Simulation summary

| compound | space group | measured | method | result |
|---|---|---|---|---|
| calcium silicon nitride | Pna2_1, no. 33 | CaSiN2 (Pbca): volume = 12.11 Å³/atom (150 K, diffraction) | r²SCAN | atomic volume 12.4 Å^3/atom |
| Ni2VO4 | Fd-3m | - | r²SCAN | D_calc 5.51 g/cm3; E_coh per atom 5.42 eV atom⁻¹; D(EF) 0.48 per eV per atom |
| KSmP2S6 | P21 | - | GGA-PBE | atomic volume 25.5 Å^3/atom |
| BaSrI4 (barium strontium iodide) | I4_1/amd, no. 141 | - | r²SCAN+rVV10 | calculated electronic band gap 3.56 eV |
| Cr3(BO3)2 | C2/m, no. 12 | - | r²SCAN+U | atomic volume 12.3 Å^3/atom |
| V2GaC | P63/mmc | density = 6.39 g/cm³ (theoretical density from lattice parameters) | r²SCAN | D_calc 6.48 g/cm3; formation energy with respect to competing phases -59 meV per atom; E_coh per atom 5.54 eV atom⁻¹; D(EF) 0.58 per eV per atom |
| RbI3 | Pnma | - | r²SCAN+rVV10 | atomic volume 42.8 Å^3/atom |
| CaAl2Te4 (calcium aluminum telluride) | I-4, no. 82 | - | HSEsol | atomic volume 32.6 Å^3/atom |
| Gd3PbN | Pm-3m | - | r²SCAN | D_calc 9.94 g/cm3; E_coh per atom 5.00 eV atom⁻¹; D(EF) 0.47 per eV per atom |
| lanthanum fluoride | P6_3/mmc, no. 194 | LaF3 (P-3c1): band gap = 9.7 eV | HSE | calculated electronic band gap 9.48 eV |
| tetragonal Ruddlesden-Popper Sr3Hf2O7 | I4/mmm, no. 139 | - | r²SCAN0 | atomic volume 14.5 Å^3/atom |
| RbBiV2O6 (rubidium bismuth vanadium oxide) | P4/mmm, no. 123 | - | r²SCAN+U | atomic volume 15.0 Å^3/atom |